HfS6SnTa (Cm), fixed HfVSnS6 cell
functional: OFR2
electronic density of states near the Fermi level (within about 0.2 eV): 0.232 states/eV per atom

AsSU (P4/nmm)
functional: DFT (PBEsol)
electronic density of states near the Fermi level (within about 0.2 eV): 1.641 states/eV per atom
spin polarization near the Fermi level: 76.53 %
largest atomic spin magnetic moment: 1.869 μB
lab value: ordered moment 1.24 μB (for U, by neutron scattering)

C4Cr2TaZr (P2/m), fixed Cr2TaNbC4 cell
functional: DFT (r2SCAN)
electronic density of states near the Fermi level (within about 0.2 eV): 0.348 states/eV per atom
spin polarization near the Fermi level: 53.33 %
Hill shear modulus: 197.5 GPa
E_VRH: 482.5 GPa
largest atomic spin magnetic moment: 2.217 μB
VRH Poisson's ratio: 0.221

Al4Cu5 (I4/mmm), [100] axis strained uniaxially by -3%
functional: WC
electronic density of states near the Fermi level (within about 0.2 eV): 0.308 states/eV per atom

MoNbSe6W (Cm), at p = 3 GPa
functional: DFT (r2SCAN)
electronic density of states near the Fermi level (within about 0.2 eV): 0.378 states/eV per atom

CaCu2Sn2 (C2/m)
functional: r2SCAN-L
electronic density of states near the Fermi level (within about 0.2 eV): 0.372 states/eV per atom

B4CrMoNb4 (P4/m)
functional: SCAN+rVV10
electronic density of states near the Fermi level (within about 0.2 eV): 0.312 states/eV per atom

Zn2GaSn (Pmma)
functional: DFT (LDA)
remark: doubtful
electronic density of states near the Fermi level (within about 0.2 eV): 0.352 states/eV per atom

Cu2In (C2/m)
functional: DFT (PBEsol)
electronic density of states near the Fermi level (within about 0.2 eV): 0.249 states/eV per atom

Pu (Fddd), +3.6% biaxial strain parallel to (010)
functional: LDA+SOC
remark: doubtful: it relaxed to a cell whose proportions differ from the given one's by over 8%
electronic density of states near the Fermi level (within about 0.2 eV): 2.022 states/eV per atom
average electron speed at the Fermi level: 1.822 10⁵ m/s
E_strain: 50.96 meV per atom
mean in-plane stress σ_∥ (positive = tensile): 12.45 GPa

ScTe (P63/mmc), +1% biaxial strain parallel to (0001)
functional: DFT (LDA)
electronic density of states near the Fermi level (within about 0.2 eV): 0.532 states/eV per atom
E_strain: 1.296 meV per atom
mean in-plane stress σ_∥ (positive = tensile): 0.877 GPa

V3Zn2 (I4/mmm), [110] axis strained uniaxially by +1.5%
functional: BLYP
electronic density of states near the Fermi level (within about 0.2 eV): 0.813 states/eV per atom

Cu2Sc2Sn (P4/mbm)
functional: DFT (r2SCAN)
remark: doubtful: the k-mesh, or the interpolation on it, may be too coarse
electronic density of states near the Fermi level (within about 0.2 eV): 0.413 states/eV per atom

Al2Ni (C2/m), +1.5% biaxial strain parallel to (100)
functional: DFT (LDA)
electronic density of states near the Fermi level (within about 0.2 eV): 0.400 states/eV per atom
E_strain: 4.196 meV per atom
mean in-plane stress σ_∥ (positive = tensile): 3.380 GPa

HgPbSeTe (P2/m)
functional: DFT (LDA)
electronic density of states near the Fermi level (within about 0.2 eV): 0.283 states/eV per atom

Ag4Hg5Al (P4/mmm), on the lattice of Ag4Zn5Al
functional: DFT (PBEsol)
remark: doubtful
electronic density of states near the Fermi level (within about 0.2 eV): 0.253 states/eV per atom